Simulation summary

Within PBEsol, YRu₂ [P6₃/mmc, #194] is found to have a total magnetic moment per atom of 0.00 μ_B/atom.
1T-chromium diselenide was studied in r2SCAN+rVV10, where its interlayer sliding barrier equals 5.63 meV/Å^2 and its sliding barrier ΔE_slide (larger value if there are two inequivalent gaps) equals 5.63 meV/Å^2.
The (101̄0) facet of wurtzite gallium(III) phosphide was studied in r2SCAN+rVV10, where its ionisation energy equals 5.42 eV. Experimentally, GaP (F-43m) has an ionisation energy of 6.01 eV.
ilmenite cadmium titanium oxide was studied in r2SCAN+rVV10, where its hydrogenic donor ionization energy E_D equals 146.4 meV, its a_B* of a hydrogen-like donor equals 2.59 angstrom and its ε_static (point-charge screening) equals 19.6.
Within r2SCAN+rVV10, the (100) facet of BiSnSe₂Br [C2/m, #12] is found to have a surface energy σ of 0.22 J m-2.
Within r2SCAN, VCr [Pm3̄m, #221] is found to have a shear modulus of elasticity of 67 GPa and a Young modulus of 173 GPa.
Within r2SCAN, BeGeN₂ [Pna2₁, #33] is found to have a B_0 of 208 GPa.
Na₈SnSb₄ [Fd3̄m, #227] was studied in r2SCAN+rVV10, where its total magnetic moment per atom equals 0.00 μ_B/atom.
Within r2SCAN, a dilute Ti solute in CoIr8 [I4/mmm] is found to have a solution energy of Ti relative to its pure element of -2.71 eV, a dissolution energy of titanium at saturation of 0.57 eV and a Ti impurity relaxation volume Ω_rel of 0.4 Å^3.
Within GW (G0W0@r2SCAN), scheelite-type barium tungstate [I4₁/a, #88] (start: r²SCAN) is found to have a calculated energy gap of 7.36 eV.
A neutral La vacancy in LaPdBi [F-43m] was studied in r2SCAN+rVV10, where its ΔM_tot per vacancy equals 0.00 μB.
Within PBEsol, NiAs-type platinum monobismuthide is found to have a cell volume per atom of 22.6 Å3/atom. Experiment gives it a volume of 22.13 Å³/atom (diffraction).
The (011̄2) facet of V₅Ga₂C₃ [R3̄m, #166] was studied in RPBE (remark: on (01−12), next to Ga and V), where its E_a(N₂(g) dissociative adsorption, RPBE) equals 1.22 eV, its activation barrier E_a for N₂(ads) dissociation calculated with the RPBE functional equals 1.61 eV, its RPBE energy of the N₂ dissociation transition state relative to the gas-phase molecule and clean surface equals 1.22 eV and its RPBE dissociative adsorption energy of N₂ (adjacent fragments) equals -0.80 eV.
Within r2SCAN+rVV10, strontium selenogallate [Cccm, #66] is found to have a total magnetic moment per atom of 0.00 μ_B/atom.
The neutral N vacancy in Ti₈N₅ [P4̄m2, #115] was studied in r2SCAN, where its ΔM_tot per vacancy equals 0.00 μB.
Within r2SCAN+rVV10, an interstitial H atom in La₃MgBi₅ [P6₃/mcm, #193] is found to have a binding energy for single-H insertion of -0.39 eV, a change in cell volume induced by one extra hydrogen atom of 7.8 Å^3 and a change in the cell's net magnetic moment due to a single hydrogen interstitial of 0.00 μB.
Within r2SCAN+rVV10, HgC₃NH₁₀I₃ [P2₁/c, #14] is found to have a calculated energy gap of 2.52 eV.
Within r2SCAN, the (101̄) facet of La₂B₄O₉ [P1̄, #2] is found to have a surface energy σ of 0.78 J m-2.
Within r2SCAN, the (116) facet of LaCo₂Ge₂ [I4/mmm, #139] is found to have a WF of 3.77 eV.
Within r2SCAN, Mn₄FeGe₃ [P6̄c2, #188] is found to have a ΔE_f of -0.17 eV/atom.
Within PBEsol, Sr₃PrMg₈(PO₄)₈ [P1, #1] is found to have a ΔE_f of -2.73 eV/atom.
Within HSE06, ordered K₀.₅Na₁.₅Ga₂Te₃ [C2/m, #12] is found to have a calculated direct gap E_g^dir of 1.80 eV and a bandgap calculated with spin–orbit coupling (SOC) of 1.69 eV.
The (001) surface of Ta2Au [P42/mnm] was studied in r2SCAN, where its surface energy σ equals 2.44 J m-2.
Within r2SCAN+rVV10, CdGaSbS [Pca21] is found to have a cell volume per atom of 26.6 Å3/atom.
CuHg2GaSe4 [I-42m] was studied in r2SCAN+rVV10, where its proportion of the equilibrium crystal habit covered by {001} faces equals 20.3 %.
CaZn₇O₈ [P3m1, #156] was studied in r2SCAN+rVV10, where its cell volume per atom equals 12.3 Å3/atom.
Hf20RhAg3Sn12 [P-31m] was studied in r2SCAN, where its total magnetic moment per atom equals 0.00 μ_B/atom.
Within r2SCAN, the (102) facet of dimolybdenum carbide [Pbcn, #60] is found to have a surface energy σ of 2.74 J m-2.
Within r2SCAN, B2 zirconium cobalt is found to have a cell volume per atom of 16.5 Å3/atom. Experimentally, it has a volume of 16.09 Å³/atom (diffraction).
Within r2SCAN, NaMgSb [P4/nmm, #129] is found to have a density of 3.41 g cm⁻³, a decomposition energy ΔE_d (compound minus competing phases) of -118 meV/atom and a crystal binding energy relative to isolated atoms of 2.44 eV/atom.
strontium gallium tantalate [I4/m, #87] was studied in an estimate of Ce³⁺'s light (r2SCAN+U ΔSCF and a learned potential's force constants, scaled to measurement), where its predicted energy of the 5d–4f luminescence of Ce³⁺ equals 3.66 eV.
The (010) facet of CuSn₂As₃ [Cc, #9] was studied in RPBE (remark: relaxed again to a volume 9% larger than its try's), where its DFT-RPBE adsorption energy E_ads of O equals 1.21 eV, its energy of adsorption of CO (GGA-RPBE) equals -0.37 eV and its difference in adsorption energy (O minus CO) calculated with the RPBE functional equals 1.58 eV.